Calculated properties

| Formula | Symmetry | System | Functional | Remark | Result | experiment |
|---|---|---|---|---|---|---|
| NiMn | Amm2 | 15 GPa | DFT-PBEsol | - | volume 10.0 Å³/atom | NiMn (P4/mmm) at ambient pressure: volume = 11.89 Å³/atom (diffraction) |
| Al₄B₄N₇Sb | Pmm2 | - | r²SCAN+rVV10 | - | density of states within about 0.4 eV of the Fermi level 0.060 states/eV per atom | - |
| CdIn₂Se₄ | I4̄m2 | - | PBE+D3(BJ) | - | volume 25.4 Å³/atom | - |
| Ti₃TaSi₈ | Cm | - | AM05 | - | density of states within about 0.4 eV of the Fermi level 0.333 states/eV per atom | - |
| rutile NbO₂ | - | - | DFT-PBE | - | density of states at the Fermi level 0.526 states/eV per atom; shear modulus (Hill average) 99.12 GPa; Young's modulus (Hill average) 260.7 GPa; elastic constant C11 322.6 GPa; elastic constant C12 231.8 GPa; elastic constant C13 165.9 GPa | NbO2 (tetragonal, I41/a): shear modulus = 97.19 GPa (296 K, Hill average from single-crystal constants, ultrasonic pulse) |
| BaCoF4 | Cmc21 | +0.5% biaxial strain in the (001) plane | DFT-r2SCAN | - | calculated band gap 1.63 eV | - |
| SrCu2O2 | I41/amd | +3% biaxial strain in the (001) plane | DFT (LDA) | - | volume 14.4 Å³/atom | - |
| wurtzite H₄NF | - | - | DFT-PBE | - | static dielectric constant 4.0 | - |
| GaAlNP | P3m1 | - | PET-OMat-S (machine-learned potential) | - | volume 15.9 Å³/atom | - |
| Hf₆ZrN₇ | C2/m | under biaxial strain of +0.8% in the (001) plane | PET-OMat-S (machine-learned potential) | - | volume 11.8 Å³/atom | - |
| ordered Mg₀.₅Zn₀.₅O | P6̄m2 | under biaxial strain of -1.5% in the (101̄0) plane | HSE06@PBE | - | calculated smallest direct gap 3.854 eV | Mg0.5Zn0.5O (alloy, P63mc): band gap = 4.5 eV (film) |
| GeSSe | - | two-dimensional crystal | RPBE | doubtful | electron affinity 5.82 eV | - |
| ordered Cd₀.₇₅Hg₀.₂₅Te | P4̄3m | under biaxial strain of -1% in the (001) plane | DFT-PBE | - | calculated smallest direct gap 0.412 eV | Cd0.75Hg0.25Te (alloy, F-43m): optical gap = 1.03 eV (film, electrodeposited, annealed at 300 C, optical absorption) |
| Sr₂CaO₃ | P3̄m1 | - | rigid-ion Morse (force field) | without LO-TO splitting | highest zone-center phonon 506 cm-1 | - |
| NbNi₂In | P4/mmm | - | PET-OMat-S (machine-learned potential) | - | shear modulus (Hill average) 41.66 GPa; Young's modulus (Hill average) 112.6 GPa; elastic constant C11 160.4 GPa; elastic constant C12 127.4 GPa; elastic constant C13 85.62 GPa; elastic constant C33 219.1 GPa | - |
| B6O | R-3m | -4.5% uniaxial strain along [0001] | DFT-PBEsol | doubtful | hole mass (harmonic mean over directions) 0.497 m_e | - |